Calculated properties

trigonal HfTl2F6 (space group P-3m1) | HSE06 hybrid DFT | calculated minimum direct band gap 6.25 eV
monoclinic Sm3SbO3 (space group C2/m) | HSE06 hybrid DFT (remark: 4f levels left out) | calculated minimum direct band gap 1.46 eV | calculated fundamental gap including spin–orbit effects 1.03 eV
Mg4HgS5 (space group R3m) | HSE06 hybrid DFT | calculated minimum direct band gap 2.32 eV | calculated fundamental gap including spin–orbit effects 2.31 eV
kawazulite (Bi2Te2Se) | HSE06 hybrid DFT | calculated minimum direct band gap 0.57 eV; vs experiment: band gap = 0.3 eV
Fe2P2O7 (space group P-1) | HSE06 hybrid DFT | calculated minimum direct band gap 4.24 eV | crystallographic density Dx 3.76 g cm⁻³ | decomposition energy ΔEd (compound minus competing phases) -11 meV/atom
trigonal Ga2Rb2Sb2O7 (space group P-3m1) | HSE06 hybrid DFT | calculated minimum direct band gap 4.75 eV | calculated fundamental gap including spin–orbit effects 4.55 eV
triclinic In8TcP7F48 (space group P1) | HSE06 hybrid DFT | calculated minimum direct band gap 2.06 eV
defect chalcopyrite cadmium aluminum selenide | HSE06 hybrid DFT | calculated minimum direct band gap 3.14 eV | calculated fundamental gap including spin–orbit effects 3.00 eV; vs experiment: band gap = 3.08 eV (13 K, optical energy gap)
orthorhombic MgLi2SiSe4 (space group Pmn21) | HSE06 hybrid DFT | calculated minimum direct band gap 3.49 eV | calculated fundamental gap including spin–orbit effects 3.44 eV
orthorhombic InZnAgTe3 (space group C2221) | HSE06+D3 | calculated minimum direct band gap 1.40 eV | calculated fundamental gap including spin–orbit effects 1.14 eV | crystallographic density Dx 6.06 g cm⁻³ | decomposition energy ΔEd (compound minus competing phases) 9 meV/atom
orthorhombic indium monoiodide (space group Cmcm) | HSE06 hybrid DFT | calculated minimum direct band gap 1.60 eV
orthorhombic Ga5As3Te3 (space group Pmm2) | HSE06 hybrid DFT | calculated minimum direct band gap 0.35 eV | calculated fundamental gap including spin–orbit effects 0.33 eV
InGa3O6 (space group Cm) | HSE06 hybrid DFT | calculated minimum direct band gap 3.77 eV; vs experiment: In0.5Ga1.5O3 (alloy, monoclinic beta-Ga2O3 type (dominant), C2/m): band gap = 4.55 eV (film)
tetragonal Sn2MnO6 (space group P42/mnm) | HSE06 hybrid DFT | calculated minimum direct band gap 2.98 eV
monoclinic YSbSe3 (space group P21/m) | r²SCAN+rVV10 | calculated minimum direct band gap 1.44 eV
orthorhombic SnCaSr (space group Pnma) | HSE06 hybrid DFT | calculated minimum direct band gap 0.67 eV | calculated fundamental gap including spin–orbit effects 0.63 eV | crystallographic density Dx 3.87 g cm⁻³ | decomposition energy ΔEd (compound minus competing phases) -35 meV/atom